Computed values

| Formula | Space group | System | measured | Method | Result |
|---|---|---|---|---|---|
| bcc Mo | - | P = 3 GPa | Mo (Im-3m) at ambient pressure: band gap = 0 eV (a metal, no gap) | rev-vdW-DF2 | computed band gap 0.00 eV |
| Ge2CO6 | C222 | - | - | PBEsol | electron effective mass 0.48 m_e |
| CoNiGe2 | No. 31 | +2% biaxial strain parallel to (001) | - | LDA | volume 12.7 Å³/atom |
| LiNbO2 | No. 194 | -0.5% biaxial strain parallel to (0001) | - | WC | computed smallest direct gap 1.678 eV |